Calculations on Ga₂InPSb₂ in I-4m2 with PET-MAD-S 1.6 (machine-learned potential) yield a formation enthalpy of -0.23 eV per atom.
With GGA-PBE, we obtain for RuZrSi₂ in P4/mmm (remark: without LO-TO splitting) a highest phonon wavenumber at q = 0 (without LO–TO splitting) of 364 cm⁻¹.
With DFT-LDA, we obtain for In2TeSe in R3m a G_VRH of 16.60 GPa, a VRH Young's modulus of 42.33 GPa, an elastic stiffness c11 of 65.19 GPa, an elastic stiffness c12 of 22.42 GPa, an elastic stiffness c13 of 17.99 GPa and an elastic stiffness c33 of 42.58 GPa.
Calculations on Ge₁₁Sn₃ in Cm with PET-OMAD-S (machine-learned potential) (remark: without LO-TO splitting) yield a highest phonon wavenumber at q = 0 (without LO–TO splitting) of 266 cm⁻¹.
Calculations on Pt2Si in P-62m with WC yield an average volume per atom of 14.5 Å3/atom. Experimentally, Pt2Si (I4/mmm) has a volume of 15.49 Å³/atom (diffraction).
With MACE-MPA-0 (machine-learned potential), we obtain for MgCu₂SiO₄ in P-3m1 an average volume per atom of 10.9 Å3/atom.
With DFT-LDA, we obtain for AlBN₂ in Cm (-1.6% (100) biaxial strain) a ΔE vs. the undeformed cell of 7.724 meV per atom and an average in-plane normal stress (+ tensile, − compressive) of -8.775 GPa.
With r²SCAN, we obtain for V₃MoO₈ in Cm an average volume per atom of 11.4 Å3/atom.
Calculations on Mo₄W₃ in R3m (-0.75% [0001] uniaxial strain) with GGA-PBEsol yield a density of states within about 0.2 eV of the Fermi energy of 0.549 states/eV per atom, a ΔE vs. the undeformed cell of 0.994 meV per atom and a tension-positive uniaxial stress of -2.384 GPa.
With GGA-PBE, we obtain for WHfO₅ in Pm a lattice constant a of 3.915 Å, a b-axis length of 3.825 Å, a c-axis lattice parameter of 6.659 Å, a density of 7.470 g/cc, a mean nearest-neighbour (NN) spacing of 1.905 Å and an angle β between the conventional lattice vectors a and c of 99.53 degrees.
With DFT-LDA, we obtain for BiVSe4 in P-6m2 a density of states within about 0.2 eV of the Fermi energy of 0.732 states/eV per atom, a spin polarization ratio near the Fermi energy of -21.56 % and a largest atomic spin magnetic moment of 0.610 Bohr magnetons.
Calculations on VPtS2Se2 in Pm with PBE+D3(BJ) yield a density of 6.926 g/cc, a mean nearest-neighbour (NN) spacing of 2.378 Å, a lattice constant a of 5.526 Å, a b-axis length of 3.500 Å, a c-axis lattice parameter of 5.804 Å and an angle β between the conventional lattice vectors a and c of 90.82 degrees.
Calculations on 1T-MoTe₂ (at 1 GPa) with DFT-LDA (remark: doubtful: it includes the strain energy of another functional's geometry) yield a H − H(2H, trigonal prismatic) of 180.2 meV per atom.
With PBE+D3(BJ), we obtain for Al₃As₂Sb in I-4m2 (remark: without LO-TO splitting) a highest phonon wavenumber at q = 0 (without LO–TO splitting) of 371 cm⁻¹.
Calculations on Al₂YLaO₆ in P4/mmm with GW (G₀W₀@PBE) yield a theoretical minimum direct band gap of 4.739 eV.
Calculations on In7P5As2 in C2 (C2 order with 48% unlike pairs) with r²SCAN yield a formation enthalpy of -0.37 eV per atom.
With WC, we obtain for CdZnS2 in P3m1 a theoretical minimum direct band gap of 1.289 eV.
With MACE-MPA-0 (machine-learned potential), we obtain for V2HfCN2 in P3m1 a frequency of the lowest Γ-point optical mode (negative values denote imaginary frequencies) of 119.8 cm⁻¹.
With DFT-LDA, we obtain for hexagonal WC in P-6m2 (on the lattice of WN) a density of states within about 0.2 eV of the Fermi energy of 0.134 states/eV per atom, a G_VRH of 321.3 GPa, a VRH Young's modulus of 783.0 GPa, an elastic stiffness c11 of 846.3 GPa, an elastic stiffness c12 of 300.8 GPa and an elastic stiffness c13 of 217.6 GPa. In experiments on unstrained WC (P-6m2), the C11 is 720 GPa (single crystal), the C12 is 254 GPa (single crystal) and the C13 is 267 GPa (single crystal). In experiments on unstrained WC (hexagonal, P-6m2), the Young's modulus is 720 GPa. In experiments on unstrained WC (δ-WC, hexagonal, P-6m2), the shear modulus is 274 GPa.
Calculations on GeSi₁₁ in Cm (+3.6% (001) biaxial strain) with GFN1-xTB (tight binding) (remark: doubtful: the gap is so narrow that the bands may be inverted) yield a mh* (harmonic average over directions) of 0.293 m₀.
Calculations on Sn₂Pb₄S₄TeSe in Amm2 (-0.5% (001) biaxial strain) with GGA-PBE yield a mh* (harmonic average over directions) of 0.523 m₀, a ΔE vs. the undeformed cell of 0.313 meV per atom and an average in-plane normal stress (+ tensile, − compressive) of -0.340 GPa.
With GGA-PBEsol, we obtain for CoRu₂ in P-62m (keeping the Ru₂Pt lattice) a net magnetization of 0.35 μB per atom.
With GGA-PBEsol, we obtain for SiC₂ in P-3m1 (-0.5% (0001) biaxial strain) an average volume per atom of 9.0 Å3/atom.
With GGA-PBEsol, we obtain for wurtzite ZnTe (-1.5% (0001) biaxial strain) (remark: doubtful) a low-frequency dielectric constant of 10.8. As measured, unstrained ZnTe (cubic, F-43m) has a static permittivity of 10.4 (300 K).